Calculated properties

| crystal | symmetry | case | measured | method | average volume per atom [Å^3/atom] |
|---|---|---|---|---|---|
| 4H-Si | - | - | Si (Fd-3m): volume = 20.02 Å³/atom (298 K, diffraction) | CHGNet 0.3.0 (machine-learned potential) | 20.3 |
| wurtzite HgTe | - | started as Cmc21 | HgTe (F-43m): volume = 34.01 Å³/atom (diffraction) | Stillinger-Weber (force field) | 33.7 |
| body-centered cubic Li | - | - | volume = 21.63 Å³/atom (293 K, diffraction) | PBE+D3 | 19.1 |
| CuCoNiF6 | P42nm | - | - | PBE+U | 11.7 |